Compound  Space group  Case  Theory  Remark  Result  measured
LuSbO4  P2/c  on the lattice of LuBiO4  PBEsol  -  mean nearest-neighbour distance 2.006 Å; average distance from the Sb site to its 4 nearest neighbors 1.949 Å  -
AlGaAsN  P3m1  -  PBEsol  -  formation energy -0.3 eV atom⁻¹  -
potassium iridium sulfide KIrS2  P3m1  -  HSE06  -  theoretical direct band gap 2.285 eV  -
scandium sulfide Sc4S  R-3m  -  MACE-MPA-0 (machine-learned potential)  -  wavenumber of the lowest-lying optical phonon at the Brillouin zone centre (negative if imaginary) 72.86 cm⁻¹  -
Ni4CaSiP2  P4/mmm  -  HSE06  -  mean atomic volume 13 Å³/atom  -
GeSi7C2  R3m  external pressure of 4 GPa  PBEsol  without LO-TO splitting  highest Γ-point phonon frequency 762 cm⁻¹  -
RbBeP  P-6m2  -  DD-RSH-CAM  -  theoretical Eg 1.9 eV  -
CaPdNiP2  F222  -  PET-OMat-S (machine-learned potential)  -  mean atomic volume 16 Å³/atom  -
Mg-Y-Rh-Cu compound MgYRhCu  F-43m  -  LDA  -  formation energy -0.4 eV atom⁻¹  -
calcium gold nitride CaAuN  P42/mmc  -  PBEsol  without LO-TO splitting  highest Γ-point phonon frequency 785 cm⁻¹  -
Ba-La-Cu compound BaLaCu4  P6/mmm  -  PET-OMat-S (machine-learned potential)  -  compression modulus 50 GPa  -
BaAuSn  P-6m2  -  WC  -  density of electronic states g(E) within roughly 0.2 eV on either side of the Fermi level 0.426 states/eV per atom; Fermi-surface average of vF 5.213 10⁵ m/s  -
Ta-Pt-Ti compound Ta2PtTi3  R-3m  -  PET-OMat-S (machine-learned potential)  -  wavenumber of the lowest-lying optical phonon at the Brillouin zone centre (negative if imaginary) 92.72 cm⁻¹  -
rock-salt HfC  -  -  SG4  -  mean atomic volume 12 Å³/atom  -
TlPN2  Fd-3m  on the lattice of CsPN2  PBEsol  -  wavenumber of the lowest-lying optical phonon at the Brillouin zone centre (negative if imaginary) -190.4 cm⁻¹  -
Tl2LaAcSe2S2  P2/m  applied [010]–[100] shear of +1.5%  PBEsol  without LO-TO splitting  highest Γ-point phonon frequency 223 cm⁻¹  -
silver copper chloride Ag3CuCl4  I-42m  -  GFN1-xTB (tight binding)  -  mean atomic volume 26 Å³/atom  -
Ti2N2O  C2/m  -  HSE06  -  mean atomic volume 11 Å³/atom  -
niobium silicide NbSi  Pm-3m  -  MACE-MPA-0 (machine-learned potential)  -  mean atomic volume 16 Å³/atom  -
CuHg2GaTeS3  P1  -  BEEF-vdW  -  mean atomic volume 26 Å³/atom  -
B3 BeS  -  +3% (001) biaxial strain, out-of-plane dimension fixed  r2SCAN  -  E_strain 17.07 meV/atom; average in-plane stress (tensile positive) 6.079 GPa  -
Ge2STe  R3m  external pressure of 4 GPa  r²SCAN0  -  theoretical direct band gap 1.026 eV  -
Si5C3Sn2  Imm2  -  SevenNet-l3i5 (machine-learned potential)  -  G_VRH 30.19 GPa; VRH Young's modulus 77.24 GPa; maximum phonon frequency at Γ (simulation cell) 854.0 cm⁻¹; Poisson's ratio (Voigt–Reuss–Hill average) 0.279; longitudinal sound velocity vl (polycrystalline) 4.774 km/s; polycrystalline shear wave velocity 2.642 km/s  -
CdSnSSe  R-3m  -  HSE06  -  average electron effective mass 0.21 m_e  -
zirconium aluminum oxide Zr6AlO  R-3  -  r²SCAN+D3(BJ)  -  mean atomic volume 20 Å³/atom  -
hafnon (HfSiO4)  -  external pressure of 15 GPa  r2SCAN  -  unit-cell edge length a 6.425 Å; lattice parameter c 5.881 Å; theoretical density 7.402 g cm⁻³; mean nearest-neighbour distance 1.677 Å; shortest O–X distance (X in the first shell) 1.602 Å; maximum distance from O to its first-shell neighbors 1.602 Å  HfSiO4 (tetragonal, I41/amd) at ambient pressure: density = 7 g/cm³ (298 K); HfSiO4 (zircon-type tetragonal, I41/amd): a = 6.572, c = 5.963 Å (earlier structure determination)
strontium hafnium vanadium oxide SrHfV2O8  C2/m  -  HSE06  -  theoretical direct band gap 4.719 eV  -
Sr2GeO4  Fddd  -  PBEsol  without LO-TO splitting  highest Γ-point phonon frequency 722 cm⁻¹  -
SiBr4  I-42m  at 1 GPa  r²SCAN+D3(BJ)  -  wavenumber of the lowest-lying optical phonon at the Brillouin zone centre (negative if imaginary) 53.47 cm⁻¹  -
ScGaY2N4  Cmmm  -  PBEsol  -  orientationally averaged effective hole mass (harmonic average) 0.297 m_e; G_VRH 103.9 GPa; VRH Young's modulus 259.9 GPa; Poisson's ratio (Voigt–Reuss–Hill average) 0.250; longitudinal sound velocity vl (polycrystalline) 7.392 km/s  -
titanium iridium silicide Ti2IrSi2  P4/mbm  -  BLYP  -  formation energy -0.7 eV atom⁻¹  -
Cd2Mg2STe3  Cm  -3.6% biaxial strain parallel to (001)  PET-MAD-S 1.6 (machine-learned potential)  -  mean atomic volume 31 Å³/atom  -